PBEsol predicts that InGa2AlSe6 (space group R3) (+1.6% biaxial strain in the (0001) plane) has a lattice constant a of 6.678 angstrom, a cell parameter along the c axis of 17.46 angstrom, a density ρ of 5.577 g/cc, a mean nearest-neighbour (NN) spacing of 2.573 angstrom, a minimum first-shell coordination distance d_min of Se of 2.551 angstrom and a maximum first-shell bond length around selenium of 2.814 angstrom.

r2SCAN gives Rb2AgSbCl6 (space group Fm-3m) (+1.2% equibiaxial strain in (111)) a lattice constant a of 10.65 angstrom, a density ρ of 3.378 g/cc, a mean nearest-neighbour (NN) spacing of 2.864 angstrom, a minimum first-shell coordination distance d_min of Ag of 2.680 angstrom, a maximum first-shell bond length around silver of 2.680 angstrom and an out-of-plane strain ε⊥ for the (111) orientation of -1.446 %.

PBE predicts that ScZnTlC2 (space group P-4m2) (at 20 GPa) has a lattice constant a of 3.683 angstrom, a cell parameter along the c axis of 5.209 angstrom, a density ρ of 7.958 g/cc, a mean nearest-neighbour (NN) spacing of 2.193 angstrom, a minimum first-shell coordination distance d_min of Sc of 2.147 angstrom and a maximum first-shell bond length around scandium of 2.147 angstrom.

PBEsol gives BaPbZr2O6 (space group Pmm2) (uniaxially strained by -0.5% along [010]) a lattice constant a of 4.170 angstrom, a unit-cell parameter b of 8.284 angstrom, a cell parameter along the c axis of 4.209 angstrom, a density ρ of 7.115 g/cc, a mean nearest-neighbour (NN) spacing of 2.177 angstrom and a minimum first-shell coordination distance d_min of Ba of 2.857 angstrom.

PBEsol predicts that Ba2BiNbO6 (space group Pmm2) has a lattice constant a of 4.079 angstrom, a unit-cell parameter b of 7.993 angstrom, a cell parameter along the c axis of 5.294 angstrom, a density ρ of 6.470 g/cc and a mean nearest-neighbour (NN) spacing of 2.119 angstrom.

PBE predicts that Mn2Fe3 (space group C2/m) has a lattice constant a of 11.63 angstrom, a unit-cell parameter b of 4.015 angstrom, a cell parameter along the c axis of 2.419 angstrom, a density ρ of 8.239 g/cc, a mean nearest-neighbour (NN) spacing of 2.409 angstrom and a β (conventional cell) of 98.11 deg.

PBEsol gives ScBi2FeO6 (space group R3) (uniaxially strained by -1.5% along [0001]) (remark: not the ground state) a lattice constant a of 5.656 angstrom, a cell parameter along the c axis of 13.86 angstrom, a density ρ of 7.978 g/cc, a mean nearest-neighbour (NN) spacing of 2.057 angstrom, a minimum first-shell coordination distance d_min of Fe of 1.953 angstrom and a maximum first-shell bond length around iron of 2.132 angstrom.

PBEsol gives an isolated sheet of BiSbTe3 a lattice constant a of 4.287 angstrom, a unit-cell parameter b of 7.449 angstrom, a mean nearest-neighbour (NN) spacing of 3.024 angstrom, a thickness d from the bottommost to the topmost atom of 7.468 angstrom, a minimum first-shell coordination distance d_min of Bi of 3.042 angstrom and a maximum first-shell bond length around bismuth of 3.207 angstrom.

PBE gives PbCdSeTe (space group R3m) (at 4 GPa) a lattice constant a of 4.266 angstrom, a cell parameter along the c axis of 20.75 angstrom, a density ρ of 8.016 g/cc, a mean nearest-neighbour (NN) spacing of 2.936 angstrom, a minimum first-shell coordination distance d_min of Te of 2.991 angstrom and a maximum first-shell bond length around tellurium of 3.165 angstrom.

PBEsol predicts that BaPtAs (space group P213) has a lattice constant a of 6.718 angstrom, a density ρ of 8.925 g/cc and a mean nearest-neighbour (NN) spacing of 2.721 angstrom. In the lab, it shows a = 6.716 Å (SrSi2-type derivative).

PBE gives RuCoPdSi6 (space group I4mm) (+1.2% biaxial strain in the (110) plane) a lattice constant a of 3.828 angstrom, a cell parameter along the c axis of 18.19 angstrom, a density ρ of 5.423 g/cc, a mean nearest-neighbour (NN) spacing of 2.388 angstrom, a minimum first-shell coordination distance d_min of Ru of 2.445 angstrom and a maximum first-shell bond length around ruthenium of 2.480 angstrom.

PBE predicts that Ta3Mo3C4 (space group P3m1) has a lattice constant a of 3.116 angstrom, a cell parameter along the c axis of 29.38 angstrom, a density ρ of 11.81 g/cc and a mean nearest-neighbour (NN) spacing of 2.161 angstrom.

r2SCAN gives KLaHf2O6 (space group P4/mmm) a lattice constant a of 4.091 angstrom, a cell parameter along the c axis of 8.268 angstrom, a density ρ of 7.572 g/cc and a mean nearest-neighbour (NN) spacing of 2.210 angstrom.

PBEsol gives InGaN2 (space group P3m1) (P = 3 GPa) a lattice constant a of 3.332 angstrom, a cell parameter along the c axis of 5.472 angstrom, a density ρ of 6.711 g/cc, a mean nearest-neighbour (NN) spacing of 1.981 angstrom, a minimum first-shell coordination distance d_min of Ga of 1.912 angstrom and a maximum first-shell bond length around gallium of 2.009 angstrom.

PBE gives GePbCSn (space group P3m1) a lattice constant a of 3.660 angstrom, a cell parameter along the c axis of 16.24 angstrom, a density ρ of 7.234 g/cc and a mean nearest-neighbour (NN) spacing of 2.465 angstrom.

PBEsol gives Hf4ZrW3C8 (space group Cm) (+1.2% equibiaxial strain in (001)) a lattice constant a of 21.08 angstrom, a unit-cell parameter b of 3.223 angstrom, a cell parameter along the c axis of 5.502 angstrom, a density ρ of 12.97 g/cc, a mean nearest-neighbour (NN) spacing of 2.221 angstrom and a minimum first-shell coordination distance d_min of W of 2.142 angstrom.

PBEsol gives natisite-type Li2TiGeO5 (P = 5 GPa) a lattice constant a of 6.582 angstrom, a cell parameter along the c axis of 4.241 angstrom, a density ρ of 3.875 g/cc, a mean nearest-neighbour (NN) spacing of 1.792 angstrom, a minimum first-shell coordination distance d_min of Ge of 1.745 angstrom and a maximum first-shell bond length around germanium of 1.745 angstrom. As measured, Li2TiGeO5 (P4/nmm) at ambient pressure has a = 6.611, c = 4.437 Å (X-ray powder diffraction).

PBE predicts that anti-rutile dititanium nitride (+1% equibiaxial strain in (001)) has a lattice constant a of 5.004 angstrom, a cell parameter along the c axis of 3.021 angstrom, a density ρ of 4.818 g/cc, a mean nearest-neighbour (NN) spacing of 2.082 angstrom, a minimum first-shell coordination distance d_min of Ti of 2.082 angstrom and a maximum first-shell bond length around titanium of 2.105 angstrom. In experiments on unstrained Ti2N (P42/mnm), a = 4.945, c = 3.034 Å (database) and the density is 4.913 g/cm³ (X-ray density).

PBEsol gives ZnNi3O4 (space group R-3m) (-1% equibiaxial strain in (0001)) a lattice constant a of 5.832 angstrom, a cell parameter along the c axis of 7.272 angstrom, a density ρ of 7.105 g/cc, a mean nearest-neighbour (NN) spacing of 2.074 angstrom, a minimum first-shell coordination distance d_min of Ni of 2.074 angstrom and a maximum first-shell bond length around nickel of 2.074 angstrom.

PBE gives Ti4H5 (space group P-42m) (+3% equibiaxial strain in (001)) a lattice constant a of 4.368 angstrom, a cell parameter along the c axis of 4.388 angstrom, a density ρ of 3.898 g/cc, a mean nearest-neighbour (NN) spacing of 1.896 angstrom, a minimum first-shell coordination distance d_min of Ti of 1.887 angstrom and a maximum first-shell bond length around titanium of 1.940 angstrom.

PBEsol gives TiNi15Al4 (space group P4/mmm) a lattice constant a of 3.531 angstrom, a cell parameter along the c axis of 17.56 angstrom, a density ρ of 7.858 g/cc, a mean nearest-neighbour (NN) spacing of 2.484 angstrom, a minimum first-shell coordination distance d_min of Al of 2.475 angstrom and a maximum first-shell bond length around aluminum of 2.497 angstrom.

PBE+U gives RbK3V2O6 (space group P63/mcm) a lattice constant a of 5.719 angstrom and a cell parameter along the c axis of 12.41 angstrom.

PBE gives spinel cobalt(II,III) sulfide a lattice constant a of 9.288 angstrom, a density ρ of 5.058 g/cc, a mean nearest-neighbour (NN) spacing of 2.164 angstrom, a minimum first-shell coordination distance d_min of Co of 2.127 angstrom and a maximum first-shell bond length around cobalt of 2.257 angstrom. Experimentally, it has a = 9.399 Å (cubic) and a density of 4.8772 g/cm³ (linnaeite, spinel type, 298 K, X-ray diffraction).

PBEsol gives Sc6GaC2Bi (space group P4/mmm) a lattice constant a of 4.475 angstrom, a cell parameter along the c axis of 8.927 angstrom, a density ρ of 5.318 g/cc, a mean nearest-neighbour (NN) spacing of 2.413 angstrom, a minimum first-shell coordination distance d_min of Sc of 2.228 angstrom and a maximum first-shell bond length around scandium of 2.240 angstrom.

r2SCAN predicts that Cd2AsI (space group P-6m2) (P = 2 GPa) has a lattice constant a of 4.109 angstrom, a cell parameter along the c axis of 7.206 angstrom, a density ρ of 6.725 g/cc, a mean nearest-neighbour (NN) spacing of 2.884 angstrom, a minimum first-shell coordination distance d_min of I of 3.208 angstrom and a maximum first-shell bond length around iodine of 3.208 angstrom.

PBEsol predicts that γ-copper monobromide (space group F-43m) has a lattice constant a of 5.580 angstrom, a density ρ of 5.484 g/cc and a mean nearest-neighbour (NN) spacing of 2.416 angstrom. As measured, CuBr (F-43m) has a = 5.69 Å (γ, cubic) and a density of 5.132 g/cm³ (γ, 289 K, pycnometry).

PBE predicts that Ni2InSb (space group Pmn21) (-1% uniaxial strain along [100]) has a lattice constant a of 3.761 angstrom, a unit-cell parameter b of 6.055 angstrom, a cell parameter along the c axis of 6.026 angstrom, a density ρ of 8.567 g/cc, a mean nearest-neighbour (NN) spacing of 2.562 angstrom and a minimum first-shell coordination distance d_min of Sb of 2.493 angstrom.

PBE+D3(BJ) predicts that NbWSe2Te2 (space group P3m1) has a lattice constant a of 3.426 angstrom, a cell parameter along the c axis of 26.62 angstrom, a density ρ of 8.471 g/cc and a mean nearest-neighbour (NN) spacing of 2.649 angstrom.

r2SCAN gives IrCu2Al6 (space group P2/m) (P = 16 GPa) a lattice constant a of 4.893 angstrom, a unit-cell parameter b of 4.042 angstrom, a cell parameter along the c axis of 6.687 angstrom, a density ρ of 6.057 g/cc, a mean nearest-neighbour (NN) spacing of 2.411 angstrom and a minimum first-shell coordination distance d_min of Al of 2.374 angstrom.

PBE predicts that SnSiO4 (space group P21) (+0.8% equibiaxial strain in (100)) has a lattice constant a of 7.541 angstrom, a unit-cell parameter b of 7.648 angstrom, a cell parameter along the c axis of 7.658 angstrom, a density ρ of 3.170 g/cc, a mean nearest-neighbour (NN) spacing of 1.744 angstrom and a minimum first-shell coordination distance d_min of Si of 1.628 angstrom.

PBE+D3(BJ) gives W3MoS8 (space group P-6m2) (-3% equibiaxial strain in (0001)) a lattice constant a of 3.058 angstrom, a cell parameter along the c axis of 24.48 angstrom, a density ρ of 7.574 g/cc, a mean nearest-neighbour (NN) spacing of 2.387 angstrom, a minimum first-shell coordination distance d_min of Mo of 2.381 angstrom and a maximum first-shell bond length around molybdenum of 2.381 angstrom.

PBEsol predicts that an isolated sheet of Pd5AlI2 has a lattice constant a of 4.020 angstrom, a mean nearest-neighbour (NN) spacing of 2.679 angstrom, a thickness d from the bottommost to the topmost atom of 7.157 angstrom, a minimum first-shell coordination distance d_min of Pd of 2.667 angstrom and a maximum first-shell bond length around palladium of 2.843 angstrom.